Cu2CdSiSeTe3 [Cm] (-3% uniaxial strain along [100], other dimensions held) was studied in TASK, where its theoretical band gap equals 1.3 eV.

Within HSE12, Mo2VRh [P4/mmm] is found to have a theoretical band gap of 0.0 eV.

tetragonal Ag2HgSiSe4 [No. 121] (+2.25% shear strain between [110] and [001]) was studied in HISS, where its theoretical band gap equals 1.3 eV.

Within r2SCAN+SOC, orthorhombic Ta2MoB4 [No. 71] is found to have a theoretical band gap of 0.0 eV.

orthorhombic ordered KLi2As0.5Sb0.5 [No. 25] was studied in BLYP, where its theoretical band gap equals 0.7 eV.

Within vdW-DF-cx, cubic Mo6CuAl [No. 200] is found to have a theoretical band gap of 0.0 eV.

orthorhombic NbAuLi [No. 67] was studied in HSE06, where its theoretical band gap equals 0.0 eV.

Within B3PW91, cubic perovskite barium zirconate is found to have a theoretical band gap of 4.9 eV. Experimentally, it has a band gap of 5.3 eV (cubic perovskite).

trigonal ordered GaP0.25As0.75 [No. 156] was studied in HSE06, where its theoretical band gap equals 1.5 eV. When GaP0.25As0.75 (alloy, F-43m) is measured, the band gap is 1.72 eV (film, photoluminescence).

Within HSE06, monoclinic LaGaSi [No. 12] is found to have a theoretical band gap of 0.0 eV.

trigonal KCaBiI6 [No. 149] (+1.6% biaxial strain in the (0001) plane, other dimensions held) was studied in DD-RSH-CAM, where its theoretical band gap equals 4.6 eV.

Within HSE06, trigonal InSnSb [No. 156] (+0.75% uniaxial strain along [0001]) is found to have a theoretical band gap of 0.0 eV.